When monoclinic strontium metatantalate (SrTa2O6) (space group C2/m) is calculated with BEEF-vdW (remark: doubtful), the hole effective mass mh* harmonically averaged over directions is 1.428 m₀.

When rhombohedral InGaSeTe (space group R3m) is calculated with r2SCAN+D3(BJ), the hole effective mass mh* harmonically averaged over directions is 0.185 m₀, the G_Hill is 15.41 GPa, the VRH Young's modulus is 38.54 GPa, the elastic stiffness constant C11 is 73.04 GPa and the elastic stiffness constant C12 is 20.43 GPa.

We ran r²SCAN on orthorhombic CaPbSn2Te4 (space group Imma) (Imma ordering, 62% unlike pairs) and found that its hole effective mass mh* harmonically averaged over directions is 0.046 m₀ and its energy per atom referenced to the P2/m atomic arrangement is 1.383 meV atom⁻¹.

When rhombohedral CsLuCl2Br2 (space group R3m) (at p = 1 GPa) is calculated with r²SCAN (remark: doubtful), the hole effective mass mh* harmonically averaged over directions is 2.283 m₀.

We ran r²SCAN on C3H6CrN2O6 (space group P21/m) (remark: doubtful) and found that its hole effective mass mh* harmonically averaged over directions is 5.341 m₀.

When trigonal AlPGeS (space group P3m1) (in the unit cell of AlPSiS) is calculated with LDA (VWN), the hole effective mass mh* harmonically averaged over directions is 0.463 m₀.

Measurements on unstrained ZrS3 (P21/m) find a hole mass of 0.87 m_e (along b, nano-ARPES). When ZrS3 (space group Cmcm) (+0.5% uniaxial strain along [001]) is calculated with r2SCAN+D3(BJ) (remark: doubtful), the hole effective mass mh* harmonically averaged over directions is 2.241 m₀.

We ran rVV10 on orthorhombic C2Cl4N3P (space group Cmcm) and found that its hole effective mass mh* harmonically averaged over directions is 1.681 m₀.

When monoclinic K2Ge2F4ICl (space group Pm) is calculated with SCAN (remark: doubtful), the hole effective mass mh* harmonically averaged over directions is 1.584 m₀.

When triclinic C2H6N10O2 (space group P-1) is calculated with rVV10 (remark: doubtful), the hole effective mass mh* harmonically averaged over directions is 3.763 m₀.

When orthorhombic HfTi3O8 (space group Immm) (under uniaxial strain of +1.6% in the [100] direction, other dimensions fixed) is calculated with PBEsol, the hole effective mass mh* harmonically averaged over directions is 2.212 m₀, the strain energy is 4.136 meV atom⁻¹ and the σ_uniaxial (tensile > 0) is 7.507 GPa.

When ZnInAlSeTe3 (space group P1) is calculated with AK13 (remark: doubtful), the hole effective mass mh* harmonically averaged over directions is 0.379 m₀.

When monoclinic In2Ga3P5 (space group Cm) is calculated with r²SCAN, the hole effective mass mh* harmonically averaged over directions is 0.225 m₀.

When hexagonal krypton (Kr) (space group P63/mmc) is calculated with SCAN (remark: doubtful), the hole effective mass mh* harmonically averaged over directions is 3.300 m₀.

We ran HSE06 on M-dysprosium orthoniobate and found that its hole effective mass mh* harmonically averaged over directions is 2.015 m₀ and its maximum atom-resolved spin moment is 4.945 Bohr magnetons.

We ran PBEsol on orthorhombic W3MoO12 (space group Pmmm) (remark: doubtful) and found that its hole effective mass mh* harmonically averaged over directions is 1.690 m₀.

When MgZn3Hg2Te6 (space group C2) (-0.8% biaxial strain in the (001) plane) is calculated with PBEsol, the hole effective mass mh* harmonically averaged over directions is 0.151 m₀, the strain energy is 0.656 meV atom⁻¹ and the average in-plane stress (σxx + σyy)/2 (tensile > 0) is -0.408 GPa.

When triclinic BaSbH (space group P1) is calculated with TASK, the hole effective mass mh* harmonically averaged over directions is 0.614 m₀.

When trigonal MgCdZn4Te6 (space group P3m1) is calculated with PBEsol, the hole effective mass mh* harmonically averaged over directions is 0.291 m₀.

We ran r²SCAN on tetragonal zircon bismuth vanadium tetraoxide (space group I41/amd) (biaxial ε∥ = +0.8%, (100) plane) and found that its hole effective mass mh* harmonically averaged over directions is 0.803 m₀, its strain energy is 1.425 meV atom⁻¹ and its average in-plane stress (σxx + σyy)/2 (tensile > 0) is 2.240 GPa.

When C4H5N3O2 (space group P1) (-2% uniaxial strain along [010]) is calculated with r²SCAN, the hole effective mass mh* harmonically averaged over directions is 1.630 m₀.

When orthorhombic C6H18AlCl3N2 (space group Pnma) (uniaxial [100] strain of +1%) is calculated with r2SCAN+D4 (remark: doubtful), the hole effective mass mh* harmonically averaged over directions is 3.136 m₀.

When rhombohedral GaAl2B2As5 (space group R3m) is calculated with r²SCAN, the hole effective mass mh* harmonically averaged over directions is 0.225 m₀ and the median of the energy distribution of optical transitions is 4.881 eV.

We ran r2SCAN+rVV10 on rhombohedral Sc2Se2Te (space group R3m) and found that its hole effective mass mh* harmonically averaged over directions is 0.479 m₀.